First-principles data

| crystal | symmetry | case | experimental value | functional | remark | result |
|---|---|---|---|---|---|---|
| PbCdSe2 | P3m1 | - | - | HSE06@PBE | - | calculated smallest direct gap 2.240 eV |
| LaCo2B2 | I4/mmm | ε_biax = +1.6% in the (001) plane | - | SevenNet-0 (machine-learned potential) | - | E_strained − E_unstrained 5.448 meV atom⁻¹; avg. in-plane stress (+ = tension) 4.010 GPa |
| hcp Hf | P63/mmc | - | - | GGA-PBEsol | - | density of states N(E) averaged over approximately EF ± 0.2 eV 0.813 states/eV per atom; avg. Fermi velocity vF 3.798 10⁵ m/s |
| TlAl2CAs | P4mm | - | - | rev-vdW-DF2 | - | volume 20.7 Å³/atom |
| HfZrCN | R3m | in the HfTaCN lattice | - | LAK | - | density of states N(E) averaged over approximately EF ± 0.2 eV 0.202 states/eV per atom; avg. Fermi velocity vF 9.675 10⁵ m/s |
| ZrCo2 | Fd-3m | - | Debye temperature = 420 K (from elastic constants) | GGA-PBEsol | - | Poisson's ratio (Hill) 0.293; speed of sound (longitudinal, polycrystalline) 6.225 km s⁻¹; transverse wave speed cT in a polycrystalline solid 3.371 km s⁻¹; Debye temperature ΘD from the average sound velocity 474.9 K |
| HfSnF8 | P2 | - | - | PET-MAD-S 1.6+D3(BJ) (machine-learned potential) | - | ΔHf -3.30 eV/atom |
| wurtzite CdTe | - | ε_biax = +1% in the (0001) plane | CdTe (P63mc): band gap = 1.47 eV (film, UV-Vis absorption) | PBE0@PBE | - | calculated E_gap 2.17 eV |
| Hf2TiS3Se3 | - | atomically thin sheet | - | GGA-PBE | - | calculated E_gap 0.29 eV |
| CdSb-type ZnAs | - | -1.2% axial strain in the [010] direction | ZnAs (Pbca): a = 5.679, b = 7.277, c = 7.559 Å (powder, X-ray diffraction, on the paper's own axes) | GGA-PBE | - | unit-cell edge length a 5.761 Å; b lattice parameter 7.236 Å; cell parameter along the c axis 7.655 Å; density 5.840 g/cc; average nearest-neighbor distance 2.472 Å; smallest first-neighbour distance of arsenic 2.461 Å |
| wurtzite GaP | P63mc | strained +1.8% in shear between [0001] and [11-20] | unstrained GaP (cubic, F-43m): static permittivity = 11.1 | GGA-PBEsol | doubtful | static dielectric constant ε0 12.3 |
| MgAl2S2Se2 | R-3m | ε_biax = -2.4% in the (0001) plane | - | DFT-LDA | - | calculated smallest direct gap 2.275 eV |
| Co2Pt3Si10 | I4/mmm | ε_biax = -2.4% in the (001) plane | - | r²SCAN | - | unit-cell edge length a 3.767 Å; cell parameter along the c axis 29.98 Å; density 7.681 g/cc; average nearest-neighbor distance 2.360 Å; smallest first-neighbour distance of silicon 2.293 Å; longest Si–neighbour distance in the first coordination sphere 2.664 Å |
| CoNiGe2Si2 | R-3m | +3.38% shear strain between [1-100] and [0001] | - | GGA-PBEsol | - | average nearest-neighbor distance 2.342 Å; smallest first-neighbour distance of germanium 2.329 Å; longest Ge–neighbour distance in the first coordination sphere 2.408 Å |
| ordered Cd0.75Zn0.25S0.5Se0.5 | R3m | ε_biax = +1.5% in the (11-20) plane | - | GGA-PBEsol | - | perpendicular strain ε⊥ along the (11-20) normal -1.468 % |
| ordered MgGe0.5Si0.5N2 | Pc | - | - | GGA-PBEsol | - | smallest first-neighbour distance of nitrogen 1.745 Å; longest N–neighbour distance in the first coordination sphere 2.113 Å |
| PbSi2Ge3 | C2221 | - | - | GGA-PBE | - | ΔE relative to the C222 configuration -18.14 meV atom⁻¹ |
| LiFeTaO4 | P4122 | - | - | PBE+U | - | ΔHf -2.67 eV/atom |
| rhombohedral Bi2Se3 | R-3m | - | volume = 28.38 Å³/atom (diffraction) | GFN1-xTB (tight binding) | - | volume 25.7 Å³/atom |
| ordered Si1.5Ge0.5C | Cc | ε_biax = -1.2% in the (001) plane | - | r²SCAN | - | unit-cell edge length a 5.739 Å; b lattice parameter 9.964 Å; cell parameter along the c axis 5.744 Å; density 3.856 g/cc; average nearest-neighbor distance 1.964 Å; smallest first-neighbour distance of silicon 1.892 Å |
| YIn2Al2N5 | Cm | -2% uniaxial strain along [010] | - | CHGNet 0.3.0+D3(BJ) (machine-learned potential) | - | volume 13.7 Å³/atom |
| GaAlN2 | R3m | - | - | AM05 | - | volume 11.0 Å³/atom |
| Sc2Ge2S5 | P-3m1 | - | - | DFT-LDA | - | volume 19.5 Å³/atom |
| CdSnGe2O7 | C2 | - | - | r²SCAN | - | unit-cell edge length a 6.912 Å; b lattice parameter 8.670 Å; cell parameter along the c axis 4.866 Å; density 5.689 g/cc; average nearest-neighbor distance 1.817 Å; β (conventional cell) 102.1 ° |